{"compound": "trigonal ZnCo8Nb3", "space_group": "P3m1, no. 156", "method": "r2SCAN meta-GGA", "remark": "doubtful: it includes the strain energy of another functional's geometry", "E_form [eV atom⁻¹]": -0.03}
{"compound": "tetragonal PaAsSe", "space_group": "P4/nmm, no. 129", "method": "DFT (PBEsol)", "E_form [eV atom⁻¹]": -1.16}
{"compound": "monoclinic V2Zr2Si3", "space_group": "C2/m, no. 12", "method": "r2SCAN meta-GGA", "E_form [eV atom⁻¹]": -0.54}
{"compound": "tetragonal Pt4MgEu3", "space_group": "P4/mmm, no. 123", "method": "DFT (PBEsol)", "E_form [eV atom⁻¹]": -0.83}
{"compound": "monoclinic Ni2Au2W", "space_group": "C2/m, no. 12", "method": "MACE-MPA-0 (machine-learned potential)", "E_form [eV atom⁻¹]": 0.18}
{"compound": "monoclinic Nb4Zr", "space_group": "C2/m, no. 12", "method": "PET-OMAD-S (machine-learned potential)", "E_form [eV atom⁻¹]": 0.05}
{"compound": "rhombohedral RuTiO3", "space_group": "R-3m, no. 166", "method": "r2SCAN meta-GGA", "E_form [eV atom⁻¹]": -1.05}
{"compound": "K5CuAs2", "space_group": "R-3m", "method": "GAM", "E_form [eV atom⁻¹]": -0.14}
{"compound": "tetragonal Ga2La4O", "space_group": "I4/mmm, no. 139", "method": "r2SCAN meta-GGA", "E_form [eV atom⁻¹]": -1.24}
{"compound": "tetragonal TiInAuCu2Se4", "space_group": "P-42m, no. 111", "method": "r2SCAN meta-GGA", "E_form [eV atom⁻¹]": -0.50}
{"compound": "hexagonal CoYGe", "space_group": "P63/mmc, no. 194", "method": "DFT (PBEsol)", "E_form [eV atom⁻¹]": -0.64}
{"compound": "orthorhombic Bi3KCs", "space_group": "Fmmm, no. 69", "method": "HSE06 hybrid DFT", "remark": "doubtful: it includes the strain energy of another functional's geometry", "E_form [eV atom⁻¹]": -0.32}
{"compound": "rhombohedral ZnYPSe", "space_group": "R-3m, no. 166", "method": "r2SCAN+D3(BJ)", "E_form [eV atom⁻¹]": -1.28}
{"compound": "VC", "space_group": "Cmcm", "expt.": "VC (cubic, Fm-3m): formation enthalpy = -100.8 kJ/mol (298 K)", "method": "r2SCAN meta-GGA", "remark": "doubtful: it includes the strain energy of another functional's geometry", "E_form [eV atom⁻¹]": 0.00}
{"compound": "orthorhombic ordered Mg0.5Cd0.5CoO2", "space_group": "Cmmm, no. 65", "method": "r2SCAN meta-GGA", "E_form [eV atom⁻¹]": -1.52}
{"compound": "Co8Pt", "space_group": "I4/mmm", "method": "r2SCAN meta-GGA", "E_form [eV atom⁻¹]": -0.05}
{"compound": "orthorhombic PtAg2Sr", "space_group": "Cmcm, no. 63", "method": "r2SCAN meta-GGA", "E_form [eV atom⁻¹]": -0.38}
{"compound": "monoclinic GaSrP2O8", "space_group": "C2/m, no. 12", "method": "r2SCAN meta-GGA", "E_form [eV atom⁻¹]": -2.49}
{"compound": "tetragonal GeO2", "space_group": "I41/amd, no. 141", "expt.": "GeO2 (P3121): formation enthalpy = -550 kJ/mol (298 K, thermochemical tables)", "method": "SevenNet-l3i5 (machine-learned potential)", "E_form [eV atom⁻¹]": -1.54}
{"compound": "monoclinic InCu5F8", "space_group": "C2/m, no. 12", "method": "DFT (PBEsol)", "remark": "doubtful: it relaxed to a cell whose proportions differ from the given one's by over 8%", "E_form [eV atom⁻¹]": -1.26}
{"compound": "monoclinic C26H16Se2", "space_group": "P2/c, no. 13", "method": "r2SCAN+D4", "E_form [eV atom⁻¹]": 0.01}
{"compound": "MoSn3Se8", "space_group": "P3m1", "method": "rev-vdW-DF2", "E_form [eV atom⁻¹]": -0.29}
{"compound": "monoclinic Sc3S4", "space_group": "C2/m, no. 12", "method": "TM", "remark": "doubtful: it includes the strain energy of another functional's geometry", "E_form [eV atom⁻¹]": -2.08}
{"compound": "Ag4Sn", "space_group": "R-3m", "method": "HSE06 hybrid DFT", "E_form [eV atom⁻¹]": 0.07}
{"compound": "orthorhombic FeCs2Se2", "space_group": "Ibam, no. 72", "method": "r2SCAN meta-GGA", "E_form [eV atom⁻¹]": -1.06}
{"compound": "orthorhombic Ti3N4", "space_group": "Pnma, no. 62", "method": "r2SCAN meta-GGA", "E_form [eV atom⁻¹]": -1.59}
{"compound": "orthorhombic In5Hf3", "space_group": "Pmmm, no. 47", "method": "OFR2", "remark": "doubtful: it includes the strain energy of another functional's geometry", "E_form [eV atom⁻¹]": -0.21}
{"compound": "trigonal Nb4Ca2Ba3O15", "space_group": "P3m1, no. 156", "method": "SevenNet-0+D3(BJ) (machine-learned potential)", "E_form [eV atom⁻¹]": -2.90}
{"compound": "tetragonal Al2CuRu", "space_group": "P4/mmm, no. 123", "method": "RPA@PBEsol", "remark": "doubtful: it includes the strain energy of another functional's geometry", "E_form [eV atom⁻¹]": -0.52}
{"compound": "cubic Fe2CuSi", "space_group": "Fm-3m, no. 225", "method": "MACE-MPA-0 (machine-learned potential)", "E_form [eV atom⁻¹]": -0.11}
{"compound": "Sr2Cu2ZnO2Se2", "space_group": "I4/mmm", "method": "HSE06 hybrid DFT", "remark": "doubtful: it includes the strain energy of another functional's geometry", "E_form [eV atom⁻¹]": -1.57}
{"compound": "Ir2PbGa2", "space_group": "P63/mmc", "method": "DFT (PBEsol)", "E_form [eV atom⁻¹]": -0.08}